Computed values

1. Sb2SeTe2 (space group P21/m), sheet, 2 layers: HSE06+D3 calculated energy band gap 0.79 eV; vs expt.: bulk Sb2SeTe2 (alloy, R-3m): band gap 0.42 eV (98 K, FTIR)
2. Cd<sub>2</sub>SnGeAs<sub>4</sub> (space group I-4): EV93 (remark: doubtful: the gap is so narrow that the bands may be crossed or inverted) calculated smallest direct gap 0.123 eV
3. Sr<sub>2</sub>PtZn (space group Amm2): PBEsol formation enthalpy -0.54 eV atom⁻¹
4. Y<sub>3</sub>Pd<sub>2</sub>Cu (space group P-3m1): SG4 near-Fermi-level density of states (DOS, window half-width ≈ 0.4 eV) 0.683 states/eV per atom
5. Al (space group R-3m), (10-11) surface, 12.2 Å film: SCAN+rVV10 work function φ 4.07 eV; vs expt.: Al (fcc, Fm-3m): work function 4.08 eV
6. Sc6MoAs2 (space group P-62m), (10-10) surface, 12.6 Å film: WC near-Fermi-level density of states (DOS, window half-width ≈ 0.2 eV) 0.821 states/eV per atom
7. Ga4AlPSb4 (space group R3m), Cd substituting for Ga (site 3 of 4), 1 in 12: LDA near-Fermi-level density of states (DOS, window half-width ≈ 0.4 eV) 0.154 states/eV per atom
8. AgAlSe<sub>2</sub> (space group P3m1), (11-20) face, 7.4-Å-thick slab: HSEsol (remark: doubtful: the cells may differ in a second way, such as a distortion that only some of them made, so their differences needn't come from the stated change) calculated energy band gap 3.03 eV; vs expt.: bulk AgAlSe2 (chalcopyrite, I-42d): band gap 2.55 eV
9. Hf<sub>3</sub>Co<sub>2</sub>Cu<sub>3</sub> (space group P31m): AM05 near-Fermi-level density of states (DOS, window half-width ≈ 0.4 eV) 0.755 states/eV per atom
10. TaS<sub>2</sub> (space group R-3m), antimony substituting for tantalum (SbTa), site fraction 1/8: PET-MAD-S 1.6 (machine-learned potential) (remark: doubtful: it includes the strain energy of another functional's geometry) energy of substitution 3.55 eV
11. Ag<sub>2</sub>CuIn<sub>4</sub> (space group C2/m), (001) face, 16.2-Å-thick slab: r2SCAN+rVV10+SOC (remark: doubtful: it includes the strain energy of another functional's geometry) specific surface energy 0.89 J/m²
12. PtZn3 (space group I4/mmm), (100) surface, 3.7 Å film: HSE06 calculated energy band gap 0.00 eV
13. cesium rubidium potassium antimonide Cs₄RbKSb₂ (space group P6̄m2), neutral Sb-site vacancy (V_{Sb}) (next to 8 Cs and 3 Rb), periodic cell with 32 atoms: HSE06 maximum atom-resolved spin moment 0.006 μ_B
14. ScAuIn (space group P6<sub>3</sub>/mmc), (11-20) face, 9.5-Å-thick slab: r2SCAN+SOC work function φ 4.22 eV
15. Cd6Zn2Se5Te3 (space group P3m1), Sb substituting for Se (site 2 of 5), 1 in 15: LC-ωPBE (remark: doubtful) calculated widest DOS gap near the Fermi level E<sub>F</sub> 1.920 eV, net spin magnetic moment per cell 0.000 μ_B, maximum atom-resolved spin moment 0.000 μ_B
16. CdZnO<sub>2</sub> (space group R3m): r²SCAN a 3.362 Å, c-axis length 34.04 Å